Simulation summary

Calculations on GaBe2CuSe4 (I-42m, tetragonal) with r2SCAN yield a formation enthalpy of -0.73 eV atom⁻¹.

With r2SCAN, we obtain for Al5Sc3O12 (Ia-3d, cubic) a magnetization M of 0.00 μB/atom.

With r2SCAN, we obtain for the (110) surface plane of SnBaS3 (Pnma, orthorhombic) an E_surf of 0.42 J m-2.

Calculations on LaRu2RhB2 (Cmmm) with r2SCAN, with independent particles yield an imaginary part of the film's refractive index at 365 nm of 2.85 and a film refractive index at 365 nm of 3.00.

With r2SCAN with spin-orbit coupling, we obtain for SrGeSF (R-3m, rhombohedral) an E_inv (r2SCAN, negative for inverted bands) of 0.01 eV.

With r2SCAN+rVV10, we obtain for the (0001) surface plane of K8CsBr (P3m1, trigonal) an E_surf of 0.15 J m-2.

With r2SCAN+U, we obtain for AgVO3 (R3c) an atomic volume of 11.2 Å³ per atom. Experimentally, AgVO3 (C2/c) has a volume of 14.08 Å³/atom (diffraction).

Calculations on Sc6OsCu5 (Immm) with r2SCAN yield a r2SCAN electron-phonon resistivity at 300 K in the lowest-resistivity direction of 21.62 μΩ·cm.

With HSE06+D3, we obtain for W15Te6Se14S10 (P-6, hexagonal) a calculated Eg of 0.86 eV.

Calculations on ThLa3Si8 (P6/mmm, hexagonal) with r2SCAN yield an atomic volume of 21.3 Å³ per atom.

With r2SCANh, we obtain for Sr5As2O2 (Ima2, orthorhombic) a calculated Eg of 2.03 eV.

With r2SCAN, we obtain for palladium monohydride (PdH) (Pbam, orthorhombic) an atomic volume of 9.3 Å³ per atom. In the lab, PdH (Fm-3m) shows a volume of 8.52 Å³/atom (diffraction).